Calculations on BaSrMgMoO6 (F-43m, #216) with HSE06 yield an enthalpy of formation of -2.7 eV per atom.

With vdW-DF2, we obtain for Ti2RuCu (Fm-3m, #225) an enthalpy of formation of -0.4 eV per atom.

Calculations on chalcopyrite ZnSnAs2 with LDA (remark: doubtful: it includes the strain energy of another functional's geometry) yield an enthalpy of formation of -0.1 eV per atom. Experiment gives it a formation enthalpy of -58.6 kJ/mol, or -0.152 eV/atom.

With MS0, we obtain for ZrCu2Ga (P6_3/mmc, #194) (remark: doubtful: it includes the strain energy of another functional's geometry) an enthalpy of formation of -0.4 eV per atom.

Calculations on MgIn2S4 (P-42m, #111) with MS2 yield an enthalpy of formation of -0.9 eV per atom.

With AM05, we obtain for Ba2Al4Si3Ge (P-4m2, #115) an enthalpy of formation of -0.3 eV per atom.

Calculations on InGa5As5Sb (P3m1) with PET-OMat-S (machine-learned potential) yield an enthalpy of formation of -0.3 eV per atom.

Calculations on L12 CrPd3 with PET-OMat-S (machine-learned potential) yield an enthalpy of formation of -0.1 eV per atom.

With SCAN+rVV10, we obtain for BiSeI (P63mc) an enthalpy of formation of -0.5 eV per atom. Measurements on BiSeI (Pnma) find a formation enthalpy of -102.4 kJ/mol (powder, 298 K, EMF with an ionic-liquid electrolyte).

Calculations on TaPd2 (Immm) with PET-MAD-S 1.6 (machine-learned potential) (remark: doubtful: it relaxed to a cell whose proportions differ from the given one's by over 8%) yield an enthalpy of formation of -0.4 eV per atom.

Calculations on LaAuNiZn (R3m, #160) with PBEsol yield an enthalpy of formation of -0.5 eV per atom.

Calculations on LuTaSe4 (P2/c, #13) with HSE06 yield an enthalpy of formation of -1.2 eV per atom.